Calculated properties

According to DFT (PBEsol), the (11-20) surface plane of K5AuP2 (potassium gold phosphide) (R-3m) (slab thickness = 8.3 Å) has a γ_surf of 0.41 J/m^2.
At the r2SCAN+SOC level, a neutral vacant Ge site (4-fold site) in Au4Sr2Ge3As (P-4m2) (calculated in a cell of 30 atoms) shows a D(E) averaged from about 0.4 eV below to about 0.4 eV above E_F of 0.373 states/eV per atom.
According to PBEsol+D3(BJ), a two-dimensional (2D) nanosheet of Ga3TeSeS (Cm) (1 ML) (remark: doubtful: it includes the strain energy of another functional's geometry) has a heat of formation of -0.39 eV per atom.
At the r2SCAN+SOC level, the (100) surface plane of BaIrCu intermetallic (C2/m) (slab thickness = 10.6 Å) shows a work function φ of 2.44 eV.
At the r2SCAN+D4 level, Zn13Al2 intermetallic (R-3m) shows a D(E) averaged from about 0.4 eV below to about 0.4 eV above E_F of 0.279 states/eV per atom.
At the r2SCAN meta-GGA level, Mo3RuCo2Si3 (molybdenum ruthenium cobalt silicide) (P3m1) shows a D(E) averaged from about 0.4 eV below to about 0.4 eV above E_F of 0.522 states/eV per atom.
At the HSE03 level, the (110) surface of HfZr2NbN4 (P4/mmm) (4.5 Å film) shows a work function φ of 2.78 eV.
According to DFT-LDA, a neutral Ca vacancy in CaRuIrSi2 (I-4m2) (25-atom cell) has a D(E) averaged from about 0.4 eV below to about 0.4 eV above E_F of 0.409 states/eV per atom.
At the r2SCAN meta-GGA level, Zr substituting for Hf (next to 1 C and 5 N) in Hf2Ti3CN4 (I4mm) (25% Zr) shows a unit cell dimension a of 3.108 Å, a cell parameter along the c axis of 22.03 Å, an average distance from the dopant site to its 6 nearest neighbors of 2.236 Å and a relative change in mean atomic volume of 0.574 %.
At the DFT (PBEsol) level, V substituting for Sn in Sr2SnO4 (P42/ncm) (1 in 4) shows a theoretical widest band gap in the vicinity of the Fermi level of 2.006 eV and a theoretical occupied-unoccupied gap of 0.103 eV. Measurements on undoped Sr2SnO4 (Cmce) find an optical gap of 4.6 eV (roughly, at an unstated temperature, by optical absorption).
According to r2SCAN+rVV10, Sc substituting for Nb in D022 NbAl3 (I4/mmm) (11.1% Sc) has a D(E) averaged from about 0.4 eV below to about 0.4 eV above E_F of 0.207 states/eV per atom.
According to mBEEF, the (11-20) surface plane of KHS (potassium hydrosulfide) (R3m) (slab thickness = 7.4 Å) has a theoretical direct gap E_g,dir of 3.545 eV.
According to MACE-MPA-0+D3(BJ) (machine-learned potential), HRhS2 (Pmn21) has a min. optical phonon freq. at Γ (imag. as negative) of 80.82 cm^-1.
At the r2SCAN meta-GGA level, a neutral Mg vacancy (next to 5 Mg and 3 Pt) in Mg5Pt2 (P-1) (28-atom cell) shows a mean outward NN displacement Δr around the defect of -0.179 Å and a greatest distance moved by any host atom of 0.668 Å.
According to DFT (PBEsol), monoclinic Cu2SiS3 has a volume per atom of 17.1 Å³/atom.
At the HSE06 hybrid DFT level, Y6GeTe3Se2 (C2/m) shows a D(E) averaged from about 0.4 eV below to about 0.4 eV above E_F of 0.348 states/eV per atom.